First-principles data

Q: What does PET-OMat-S (machine-learned potential) give for TaV4WC6 [P-6] (-0.8% biaxial strain in the (0001) plane)?
A: The mean atomic volume is 9.7 Å^3/atom.

Q: What does Vashishta (force field) give for SiO₂ (silica) [Pccn] ((100) biaxial strain, ε = +2%)?
A: The mean atomic volume is 13.9 Å^3/atom.
As measured, unstrained SiO2 (P3121) has a volume of 12.62 Å³/atom (diffraction).